DFT results

At the r2SCAN level, LaRhGa in Amm2 shows a volume of 23 A^3/atom.

According to r2SCAN, ordered In₀.₂₅Al₀.₇₅As in P4̄3m (+1.6% uniaxial strain along [001]) has a volume of 24 A^3/atom.

At the r2SCAN+D3(BJ)-ATM level, ordered Mg₀.₅Zn₀.₅BeSe₂ in P4̄2m shows a volume of 20 A^3/atom.

According to r2SCAN, In₃PAsSb in P3m1 has a volume of 30 A^3/atom.

At the PET-OMat-S (machine-learned potential) level, Sr2CdAu in Amm2 shows a volume of 33 A^3/atom.

According to HSE06, CaCoAlSi2 in I-4m2 has a volume of 16 A^3/atom.

At the PBEsol level, Ta₂V₃Cr in R3̄m shows a volume of 14 A^3/atom.

According to LDA, 10H-ZnS in P63mc (+1.5% biaxial strain in the (11-20) plane) has a volume of 19 A^3/atom. Measurements on unstrained ZnS (10-layer polytype, P63mc) find a volume of 19.76 Å³/atom (diffraction).

At the LDA level, ordered Mg₀.₂₅Hg₀.₅Zn₀.₂₅Se in R3m (+1.6% uniaxial strain along [0001]) shows a volume of 26 A^3/atom.

At the r2SCAN level, Ti2GeSi3 in C2 shows a volume of 14 A^3/atom.

According to PBEsol, Hf₂CuPd in Fm3̄m has a volume of 17 A^3/atom.

At the r2SCAN level, cubic perovskite CsHgF3 in Pm-3m (-1.2% biaxial strain in the (111) plane) shows a volume of 19 A^3/atom. Measurements on unstrained CsHgF3 (Pm-3m) find a volume of 19.09 Å³/atom (diffraction).

According to PBEsol, Rb₂Ba₂BiSb in P4̄m2 has a volume of 48 A^3/atom.

According to LDA, Ca₃Zn₅S₅Se₃ in P3m1 has a volume of 23 A^3/atom.

According to SG4, FeSi-type CoSi has a volume of 11 A^3/atom.

At the SCAN+rVV10 level, 1T-PtTe₂ shows a volume of 24 A^3/atom. As measured, it has a volume of 24.43 Å³/atom (diffraction).

At the PBEsol level, Nb₅Ni in Cmmm (-2% biaxial strain in the (001) plane) shows a volume of 16 A^3/atom. Measurements on unstrained Nb5Ni (Fd-3m) find a volume of 16.44 Å³/atom (diffraction).

At the SevenNet-l3i5 (machine-learned potential) level, YZn₂Ga₂ in I4/mmm (at 4.5 GPa) shows a volume of 18 A^3/atom.

At the PET-OMat-S+D3(BJ) (machine-learned potential) level, ordered MgPbS₀.₅Se₁.₅ in P3m1 shows a volume of 31 A^3/atom.

At the HSE12s level, CaZn₂Bi₂ in C2/m shows a volume of 28 A^3/atom.

At the r2SCAN+SOC level, Nb₄C₃ in C2/m shows a volume of 13 A^3/atom.

According to r2SCAN+D3(BJ)-ATM, Al₄CO₄ in Cmc2₁ (+1% biaxial strain in the (001) plane) has a volume of 12 A^3/atom. Measurements on unstrained Al4CO4 (Cmc21) find a volume of 12.46 Å³/atom (diffraction).

According to PBEsol, Rh₂NiInB in P4/mmm has a volume of 13 A^3/atom.

According to r2SCAN, HfTaIn4 in P4/mmm (-2% biaxial strain in the (001) plane) has a volume of 22 A^3/atom.

At the PBEsol level, CaNbP₂ in R3̄m shows a volume of 19 A^3/atom.

At the PBEsol level, ordered Ba₀.₅Ca₀.₅Cu₂Si₂N in Cmmm shows a volume of 15 A^3/atom.

At the r2SCAN level, SrCO3 in R3m shows a volume of 13 A^3/atom. In experiments on SrCO3 (Pnma), the volume is 12.76 Å³/atom (diffraction).

At the HISS level, MnRh₂Al₃ in P4/mmm (+1.5% biaxial strain in the (001) plane) shows a volume of 14 A^3/atom.

At the PBEsol level, BaSr3Pt2I2 in Pm shows a volume of 32 A^3/atom.

At the LDA level, Li₂PbGeS₄ in I4̄2m shows a volume of 20 A^3/atom.

According to PET-OMAD-S+D3(BJ) (machine-learned potential), BaSrMgAs₂ in Cmc2₁ has a volume of 28 A^3/atom.

According to vdW-DF3-opt2, Ti₃S₂Te₄ in P3m1 has a volume of 24 A^3/atom.